When the (11-20) surface of Ga2NAs (P3m1) (3.6 Å film) is calculated with PBEsol+D3(BJ), the EA is 3.2 eV.

When the monoclinic InGaO3(100) surface (C2/m) (film 19.4 angstroms in thickness) is calculated with DFT (PBE), the EA is 5.0 eV.

We ran DFT (r2SCAN) on the HfSi2C3(110) surface (Cmc21) (film 9.9 angstroms in thickness) and found that its EA is 2.7 eV.

When a two-dimensional crystal of WAsBr (biaxially strained in-plane by +2%) is calculated with vdW-DF-cx (remark: doubtful), the EA is 5.3 eV.

When a two-dimensional crystal of ordered Sb2Se1.5Te1.5 (C2/m) (layer number N = 1) is calculated with hybrid DFT (HSE06), the EA is 4.4 eV.

We ran vdW-DF on a two-dimensional crystal of In4Te2SeS (Pm) (layer number N = 1) (remark: doubtful) and found that its EA is 4.0 eV.

In experiments on the (110) surface of GaSb (F-43m), the electron affinity is 4.06 eV (single crystal, (110) face, photoelectric threshold minus gap). We ran PBE+D3 on the GaSb(110) surface (film 13.2 angstroms in thickness) and found that its EA is 4.1 eV.

When the ordered Cd0.5Zn0.5Te(11-20) surface (P3m1) (film 6.8 angstroms in thickness) is calculated with PBE+D3(BJ), the EA is 3.6 eV.

We ran PBE+D3(BJ) on a sheet of ScAsSe2Te (R3m) (3 layers) (remark: doubtful) and found that its EA is 6.2 eV.

When the (110) surface of ZnS (F-43m) is measured, the electron affinity is 3.8 eV ((110) face, photoemission ionisation energy minus band gap). When the (110) surface of zinc-blende ZnS (F-43m) (9.6 Å film) is calculated with RPBE, the EA is 3.5 eV.

When HfO2 (phase not stated) is measured, the electron affinity is 2.7 eV. We ran revPBE on the t-HfO2(100) surface (film 5.3 angstroms in thickness) and found that its EA is 2.0 eV.

Experiment gives AlAs (F-43m) an electron affinity of 3.5 eV (approximate value). We ran HSE06@PBE on the AlAs(110) surface (film 6.0 angstroms in thickness) and found that its EA is 4.9 eV.

We ran DFT (LDA) on the InGa3AsPSb2(010) surface (Cm) (film 4.2 angstroms in thickness) and found that its EA is 3.8 eV.

When the TiGe2O6(001) surface (C2) (film 5.8 angstroms in thickness) is calculated with LAK, the EA is 4.3 eV.

As measured, Ga2O3 (C2/m) has an electron affinity of 4 eV (approximate). We ran DFT (PBEsol) on the corundum-type Ga2O3(0001) surface (film 6.7 angstroms in thickness) and found that its EA is 4.1 eV.

Experiment gives SiO2 (amorphous) an electron affinity of 0.9 eV (300 K, approximate). When the (0001) surface of alpha-quartz SiO2 (P3121) (5.5 Å film) is calculated with LAK, the EA is 4.6 eV.